Computed values

ordered Sc0.4In0.6N [Imm2] by r2SCAN+SOC -> volume 15.1 Å³/atom
silver indium diselenide (AgInSe2) [R-3m] by r2SCAN+D4 -> volume 22.3 Å³/atom [measured: AgInSe2 (I-42d): volume 27.00 Å³/atom (diffraction)]
In3BN3P [P3m1], (11-20) in-plane biaxial strain of -2% by optB88-vdW -> volume 15.0 Å³/atom
GaPt2Hf [P63/mmc] by optB88-vdW -> volume 17.3 Å³/atom
molybdenum trisulphide (MoS3) [Imma] by GFN1-xTB (tight binding) -> volume 19.4 Å³/atom
cadmium(II) oxide (CdO) [Cmc21] by MACE-MPA-0 (machine-learned potential) -> volume 17.0 Å³/atom [measured: CdO (Fm-3m): volume 12.94 Å³/atom (diffraction)]
AlCl3 [R-3], at 3 GPa by DFT-LDA -> volume 19.0 Å³/atom [measured: AlCl3 (C2/m) at ambient pressure: volume 22.09 Å³/atom (diffraction)]
ordered In0.5Al1.5BSb3 [P3m1] by DFT (PBEsol) -> volume 25.9 Å³/atom
ScMgSe2 [P4/mmm] by r2SCAN meta-GGA -> volume 20.6 Å³/atom
RuMoV2 [Fm-3m] by mBEEF -> volume 13.6 Å³/atom
InAu2O4 [I41/a] by r2SCAN meta-GGA -> volume 12.4 Å³/atom
HgSe [C2/m] by rVV10 -> volume 26.3 Å³/atom [measured: HgSe (F-43m): volume 28.15 Å³/atom (diffraction)]
InB3N4 [P-4m2] by DFT (PBEsol) -> volume 7.7 Å³/atom
Mg2ZnO3 [Immm], at 2 GPa by optB88-vdW -> volume 9.7 Å³/atom
downeyite (selenium(IV) oxide) by HSE06+D3(BJ) -> volume 14.4 Å³/atom [measured: volume 14.75 Å³/atom (286 K, diffraction)]
sphalerite zinc telluride by r2SCAN meta-GGA -> volume 28.5 Å³/atom [measured: volume 28.08 Å³/atom (diffraction)]
Pd3NbMg2 [P4/mmm], (100) in-plane biaxial strain of +2% by vdW-DF -> volume 17.2 Å³/atom
Ga3Cu2 [P-3m1], uniaxial [0001] strain of +1.5% by HSE06 hybrid DFT -> volume 15.5 Å³/atom
Re3S5Te [Cm] by HSE06+D3(BJ) -> volume 17.4 Å³/atom
MoW3 [Immm], +2% biaxial strain in the (010) plane by r2SCAN+SOC -> volume 16.2 Å³/atom
RhNiAl2 [Fm-3m] by DFT-LDA -> volume 12.3 Å³/atom
thortveitite-type scandium pyrogermanate, (100) in-plane biaxial strain of -3% by DFT (PBEsol) -> volume 12.0 Å³/atom
CoSi2 [P4/mmm] by r2SCAN meta-GGA -> volume 12.4 Å³/atom [measured: CoSi2 (Fm-3m): volume 12.87 Å³/atom (diffraction)]
ordered In0.75Al0.25P0.25As0.75 [Cm] by HSE06 hybrid DFT -> volume 26.3 Å³/atom
AsNO [I212121] by SCAN -> volume 14.8 Å³/atom
W2Nb2Si3Ge [Pm] by DFT (PBEsol) -> volume 15.4 Å³/atom
ScMgB4 [Pmmm], (1,1) superlattice by r2SCAN+D3(BJ) -> volume 9.6 Å³/atom
CaRhN [P42/mmc] by DFT (PBEsol) -> volume 15.6 Å³/atom
rutile SnO2 [P42/mnm] by PBEsol+U -> volume 12.2 Å³/atom [measured: volume 11.97 Å³/atom (diffraction)]
Y6Ge3Se2S [C2/m] by DFT (PBEsol) -> volume 23.5 Å³/atom
IrMoTa2 [Fm-3m] by PET-MAD-S 1.6 (machine-learned potential) -> volume 16.4 Å³/atom
Cu5Al3 [Cmmm] by r2SCAN meta-GGA -> volume 12.5 Å³/atom